Computed values

At the HSE06+D3 level, phenanthrene (C14H10) (at 3 GPa) shows a longest H bond length in the first coordination shell of 1.083 Å and a relative change in volume ΔV/V_0 of -15.23 %.
At the HSE06 level, tetragonal In1 Pd2 Ti1 (#123) shows a ΔH_f of -0.73 eV/atom.
According to MEAM (force field), trigonal Ni1 Ti1 (#147) (+3.38% shear strain between [0001] and [1-100]) (remark: doubtful: this method may have relaxed the cell to another structure than the given one) has a ΔE vs. the undeformed cell of 0.674 meV per atom and a τ_shear of 0.541 GPa.
At the HSE06+D3(BJ) level, trigonal S4 Se2 Sn1 Ta2 (#156) shows a calculated E_gap of 0.00 eV.
At the PBEsol+DMFT level, tetragonal Al3 Pt1 Ru2 (#123) shows a maximum long-time d-shell magnetic moment in the paramagnetic phase of 0.057 μ_B, a maximum instantaneous local moment of a d shell of 1.358 μ_B and a m*/m_band of 1.098.
According to PET-MAD-S 1.6 (machine-learned potential), B2PSb (P3m1) has a Hill-averaged shear modulus G_H of 105.9 GPa, an E_Hill of 252.1 GPa, an elastic stiffness coefficient c11 of 284.7 GPa, an elastic stiffness coefficient c12 of 72.70 GPa, an elastic stiffness coefficient c13 of 37.56 GPa and an elastic stiffness coefficient c33 of 359.5 GPa.
At the PET-OMat-S (machine-learned potential) level, orthorhombic Co2 Pd3 Ru1 Si3 (#38) shows a ΔH_f of -0.48 eV/atom.
At the PET-OMat-S+D3(BJ) (machine-learned potential) level, rhombohedral Al3 B1 Ga3 Sb7 (#160) shows a ΔH_f of 0.07 eV/atom.
According to PBEsol, tetragonal Fe1 Ni1 Pt6 (#123) has a mean atomic volume of 14.1 Å^3/atom.
According to HSE06+D3(BJ), orthorhombic As1 Ge1 Se1 (#52) (+1.5% biaxial strain in the (001) plane) has a calculated smallest direct gap of 2.267 eV.
At the r²SCAN+D3(BJ) level, triclinic C5H6N2O5 (#2) shows a cell parameter a of 5.803 Å, a cell parameter along the b axis of 6.638 Å, a unit-cell parameter c of 9.409 Å, a volumetric mass density of 1.792 g/cm^3, a mean nearest-neighbour distance of 1.112 Å and a minimum distance from C to its nearest neighbors of 1.078 Å. Experiment gives C5H6N2O5 (P-1) a = 5.899, b = 6.929, c = 9.592 Å (single crystal, 298 K, single-crystal X-ray diffraction, on the paper's own axes).
At the PBEsol level, orthorhombic Ba2 Co1 Cu1 N2 (#47) (remark: doubtful: two programs disagree under PBEsol) shows a ΔH_f of -0.42 eV/atom.
According to r²SCAN+D3(BJ), orthorhombic C3H3IO2 (#64) (at 2 GPa) has a mean atomic volume of 11.8 Å^3/atom. When C3H3IO2 (Cmce) at ambient pressure is measured, the volume is 13.97 Å³/atom (213 K, diffraction).
At the r²SCAN+D4 level, CCl3F3Si (C2/m) (at 3 GPa) shows a calculated E_gap of 6.64 eV.
According to r2SCAN, monoclinic Co2 Ni3 Pt3 (#8) has a ⟨d⟩ from the Co site to its 12 NNs of 2.563 Å.
According to r2SCAN, tetragonal In1 Mg5 Ru4 (#123) has a mean atomic volume of 16.3 Å^3/atom.
At the r²SCAN+D3(BJ) level, Nb2ZrSe4Te2 (P-3m1) shows a ΔH_f of -0.99 eV/atom.
At the r²SCAN+rVV10 level, W2RuCo2Si4 (P3m1) shows a ΔH_f of -0.20 eV/atom.
At the HSE06 level, LiTaO3 (R-3c) shows a cell parameter a of 5.173 Å, a unit-cell parameter c of 13.69 Å, a volumetric mass density of 7.410 g/cm^3 and a mean nearest-neighbour distance of 1.968 Å. In the lab, LiTaO3 (R-3c) shows a = 5.22, c = 13.763 Å (trigonal). In the lab, LiTaO3 (trigonal, R3c) shows a density of 7.45 g/cm³ (single crystal, 298 K).
According to PBEsol, HfTiAsSb (P3m1) (P3m1 order with 25% unlike pairs) has a calculated E_gap of 0.00 eV.
According to PET-OMat-S (machine-learned potential), tetragonal Cr1 Mg4 S1 Te4 (#82) (remark: doubtful: it relaxed to a cell whose proportions differ from the given one's by over 8%) has an incompressibility of 38 GPa.
At the MACE-MPA-0 (machine-learned potential) level, monoclinic Ag2 As2 S5 Se1 (#8) (at 3 GPa) shows a mean atomic volume of 21.7 Å^3/atom.
According to SOGGA, stannite copper cadmium tin sulfide (#121) (+1% uniaxial strain along [110]) has a ΔE vs. the undeformed cell of 0.444 meV per atom and a uniaxial stress (tension positive) of 0.754 GPa.
At the GFN1-xTB (tight binding) level, hexagonal ordered Ge0.75Si0.25C (#187) (+2% uniaxial strain along [11-20]) (remark: doubtful: it relaxed to a cell whose proportions differ from the given one's by over 8%) shows an electron effective mass m* of 0.58 m0.